Simulation summary

ordered Mg₀.₅Zn₀.₅SiO₃ (Cm, #8) / DFT-PBE / volume 10.6 Å^3/atom
HfZrCN (P3m1) / SevenNet-l3i5 (machine-learned potential) / volume 12.6 Å^3/atom
ordered Al₀.₇In₀.₁Ga₀.₂P (Pm, #6) / MACE-MPA-0+D3(BJ) (machine-learned potential) / volume 20.7 Å^3/atom
chalcopyrite CuInSe₂ / PET-OMat-S+D3(BJ) (machine-learned potential) / volume 24.3 Å^3/atom; vs expt.: volume = 24.24 Å³/atom (diffraction)
Ca₂SnO₄ (Pbam, #55) / DFT-PBE / volume 13.5 Å^3/atom; vs expt.: volume = 13.02 Å³/atom (diffraction)
cubic perovskite CsCdBr3 (Pm-3m) / DFT-PBEsol / volume 33.0 Å^3/atom; vs expt.: volume = 30.28 Å³/atom (diffraction)
ordered Si₀.₅Ge₀.₅O₂ (Cmmm, #65) / DFT-PBE / volume 8.9 Å^3/atom
Fe₃Ag (Pm3̄m, #221) / DFT-PBE / volume 13.5 Å^3/atom
ordered GaP₀.₅As₀.₅ (P3m1, #156) / DFT (r2SCAN) / volume 21.5 Å^3/atom
Zn₄Hg₅S₃Te₆ (P1, #1) / DFT (r2SCAN) / volume 29.1 Å^3/atom
SnGeSSe (R3m) / PET-OMAD-S (machine-learned potential) / volume 22.8 Å^3/atom
Nb₃TiO₈ (Cmmm, #65) / DFT-PBE / volume 11.7 Å^3/atom
ZnInGaTe₄ (C2, #5) / DFT (r2SCAN) / volume 32.5 Å^3/atom
La2ScAlO6 (R-3) / vdW-DF-C09 / volume 12.0 Å^3/atom
SnPbSi2Ge4 (I-4) / DFT-PBE / volume 26.1 Å^3/atom
ordered Sn₁.₅Ge₀.₅SiN₄ (Pm, #6) / MACE-MPA-0+D3(BJ) (machine-learned potential) / volume 13.7 Å^3/atom